When the (110) surface of MgO (Fm-3m) (4.5 Å film) is calculated with r2SCAN+rVV10, the valence band maximum below the vacuum level is 4.6 eV. In experiments on MgO (Fm-3m), the ionisation energy is 9.1 eV (UPS). When the theta-alumina(0 0 1) surface (C2/m, No. 12) (film thickness 5.5 Å) is calculated with PBE, the valence band maximum below the vacuum level is 6.6 eV. When the ordered In0.5Ga0.5P0.5Sb0.5(11-20) surface (P3m1, No. 156) (film thickness 4.3 Å) is calculated with PBE, the valence band maximum below the vacuum level is 5.2 eV. We ran PBEsol on the ordered In0.5Ga0.5N(0 1 0) surface (Cm, No. 8) (film thickness 8.4 Å) and found that its valence band maximum below the vacuum level is 5.5 eV. We ran HSE06@PBE on a nanosheet of antimony trisulfide (C2/m, No. 12) (2-layer slab) and found that its valence band maximum below the vacuum level is 6.3 eV. We ran HSE06@PBE on the In2PBr(1 0 0) surface (Pmn21, No. 31) (film thickness 6.2 Å) and found that its valence band maximum below the vacuum level is 4.9 eV. We ran LDA on the (110) surface of zinc-blende CdTe (F-43m) (13.6 Å film) and found that its valence band maximum below the vacuum level is 5.4 eV. In the lab, the (110) surface of CdTe (F-43m) shows an ionisation energy of 5.8 eV ((110) face). When a nanosheet of arsenic telluride (C2/m, No. 12) (3-layer slab) is calculated with PBE+D3(BJ), the valence band maximum below the vacuum level is 4.7 eV. When the (11-20) surface of Al2BAs3 (P3m1) (5.8 Å film) is calculated with PBE, the valence band maximum below the vacuum level is 4.6 eV. We ran r2SCAN on the ordered Mg0.25Zn0.75O(11-20) surface (R3m, No. 160) (film thickness 6.4 Å) and found that its valence band maximum below the vacuum level is 5.8 eV. We ran PBE+D3 on a nanosheet of In5GaSe6 (Cm, No. 8) (1 ML) (remark: doubtful) and found that its valence band maximum below the vacuum level is 6.0 eV. We ran LAK on the ordered PbS0.5Se0.5(11-20) surface (R-3m, No. 166) (film thickness 4.3 Å) and found that its valence band maximum below the vacuum level is 5.0 eV. We ran PBEsol on a (100) film of GaAl2As3 (about 10 Å thick ({110} on the underlying cubic axes), with P for the outermost As) and found that its valence band maximum below the vacuum level is 5.3 eV. We ran r2SCAN+D3(BJ)-ATM on a sheet of Hf2ZrSe6 (R-3) (1 layer) and found that its valence band maximum below the vacuum level is 5.9 eV. We ran PBEsol on the (11-20) surface of Ga2Al2As3Sb (R3m) (10.2 Å film) and found that its valence band maximum below the vacuum level is 4.9 eV. When the β-copper gallium oxide(1 0 0) surface (film thickness 10.7 Å) is calculated with PBEsol, the valence band maximum below the vacuum level is 5.0 eV.